r2SCAN+D3(BJ) gives Ca<sub>4</sub>H<sub>6</sub>BrCl (space group C2/m) (+1.5% biaxial strain in the (010) plane, other dimensions held) (remark: without LO-TO splitting) a maximum zone-center phonon frequency (no LO-TO splitting) of 1154 1/cm.
r²SCAN gives ScSb (space group P6<sub>3</sub>/mmc) (remark: doubtful) an intraband plasma energy for polarisation parallel to the c axis of 1.956 eV.
DD-r2SCANH gives MgZnSeTe (space group R3m) a theoretical band gap of 3.08 eV.
PBEsol predicts that Cs2MgPbSe2S2 (space group C2) has an average volume per atom of 30.9 Å³/atom.
PBEsol predicts that MgCdZn<sub>4</sub>Te<sub>6</sub> (space group P3m1) has an electron band mass of 0.09 m₀.
HSE12s predicts that ZrNi2 (space group Fd-3m) has a mean density of states in a window of roughly ±0.2 eV centred on E<sub>F</sub> of 0.607 states/eV per atom.
PBEsol gives In3NSb2 (space group P3m1) (remark: without LO-TO splitting) a maximum zone-center phonon frequency (no LO-TO splitting) of 490 1/cm.
HSE06 predicts that V<sub>5</sub>Au (space group Cmmm) (remark: without LO-TO splitting) has a maximum zone-center phonon frequency (no LO-TO splitting) of 319 1/cm.
r²SCAN gives BaMgAg<sub>2</sub>Zn (space group Imm2) an average volume per atom of 24.7 Å³/atom.
r²SCAN gives B<sub>7</sub>P<sub>2</sub>Bi<sub>3</sub>Sb<sub>2</sub> (space group R3m) (at 7.5 GPa) (remark: without LO-TO splitting) a maximum zone-center phonon frequency (no LO-TO splitting) of 801 1/cm.
optPBE-vdW gives Ni<sub>2</sub>SnPbO<sub>6</sub> (space group R3) an average volume per atom of 12.0 Å³/atom.
r2SCAN+D3(BJ)-ATM gives Na<sub>2</sub>H<sub>4</sub>O<sub>2</sub>BrI (space group Pmm2) an average ε<sub>∞</sub> of 2.621 and a direction-averaged n(0) of 1.619.
HSE06 gives HfMo<sub>3</sub>C<sub>4</sub> (space group Cmmm) a ΔH<sub>f</sub> of -0.14 eV per atom.
LDA (VWN) predicts that Fe6AlGaSi4 (space group No. 139) (+3% uniaxial strain along [001]) has a mean density of states in a window of roughly ±0.4 eV centred on E<sub>F</sub> of 0.665 states/eV per atom.
PBEsol predicts that CaMgSi (space group F-43m) (remark: doubtful) has an average ε<sub>∞</sub> of 13.12, a κ<sub>l</sub>,avg (300 K) of 6.269 W m⁻¹ K⁻¹, an average lattice thermal conductivity of the isotopically pure crystal at 300 K of 6.411 W m⁻¹ K⁻¹ and a direction-averaged n(0) of 3.623.
Experiment gives LiO (P63/mmc) at ambient pressure an optical gap of 3.0 eV (powder, 295 K, UV/Vis diffuse reflectance). DD-r2SCANH gives LiO (space group C2/m) (at 6 GPa) a theoretical band gap of 7.25 eV.
PBEsol gives Li2AlBSe4 (space group I-4) a bulk modulus of 47 GPa.
vdW-DF-cx predicts that TaNbW<sub>2</sub>BC (space group P1) (remark: doubtful: it includes the strain energy of another functional's geometry) has a ΔH<sub>f</sub> of -0.34 eV per atom.
r²SCAN predicts that NaLiBe<sub>2</sub>P<sub>2</sub> (space group P-3m1) has an average volume per atom of 15.5 Å³/atom.
PBEsol predicts that CaZnSi<sub>2</sub>N<sub>4</sub> (space group I-4) has a G<sub>VRH</sub> of 74.71 GPa, an E<sub>Hill</sub> of 194.2 GPa, a C11 of 314.2 GPa, a C12 of 99.73 GPa and a C13 of 143.0 GPa.
r2SCAN+D3(BJ) predicts that MgPb<sub>2</sub>I<sub>6</sub> (space group C2/m) (+3% uniaxial strain along [010], other dimensions held) (remark: without LO-TO splitting) has a maximum zone-center phonon frequency (no LO-TO splitting) of 213 1/cm.
r²SCAN gives Cs<sub>3</sub>AuI<sub>2</sub> (space group I4/mmm) a ΔH<sub>f</sub> of -1.36 eV per atom.
PET-OMat-S (machine-learned potential) gives Zr<sub>4</sub>NiCu<sub>3</sub> (space group P4/mmm) a ΔH<sub>f</sub> of -0.18 eV per atom.
MACE-MPA-0 (machine-learned potential) predicts that CrRh<sub>2</sub> (space group Immm) (remark: not the ground state) has a bulk modulus of 228 GPa.
PBEsol gives CdMgSSe (space group Pmm2) a total (electronic + ionic) dielectric constant of 8.4.
HSE06 predicts that Ti<sub>2</sub>Nb<sub>2</sub>N<sub>3</sub> (space group I4/mmm) has a lowest zone-centre optic mode frequency (negative when imaginary) of 134.1 1/cm.
PET-OMat-S (machine-learned potential) gives BiO<sub>2</sub> (space group C2/c) (-2.4% uniaxial strain along [100]) (remark: without LO-TO splitting) a maximum zone-center phonon frequency (no LO-TO splitting) of 642 1/cm.
PBEsol gives PdGaO<sub>2</sub> (space group P6<sub>3</sub>/mmc) a C33 of 574.1 GPa, a C44 of 43.43 GPa, a Hill-averaged Poisson ratio of 0.320, a longitudinal sound speed in the polycrystalline material of 6.132 km/s, a polycrystalline transverse sound velocity of 3.158 km/s and a θ<sub>D</sub>^el of 470.4 K.
HSE06+D3(BJ) gives NbWS<sub>3</sub>Se (space group P3m1) (remark: without LO-TO splitting) a maximum zone-center phonon frequency (no LO-TO splitting) of 445 1/cm.
PBEsol predicts that CdNiC<sub>2</sub>O<sub>6</sub> (space group R-3) has a G<sub>VRH</sub> of 50.01 GPa, an E<sub>Hill</sub> of 132.0 GPa, a C11 of 241.7 GPa, a C12 of 104.0 GPa, a C13 of 85.19 GPa and a C33 of 130.6 GPa.
r²SCAN predicts that Si<sub>5</sub>C (space group P3m1) (at 4 GPa) has a volume change of -3.523 %.
PBEsol predicts that CuAl2Se3I (space group Cm) (at 8 GPa) has a lowest zone-centre optic mode frequency (negative when imaginary) of 29.81 1/cm.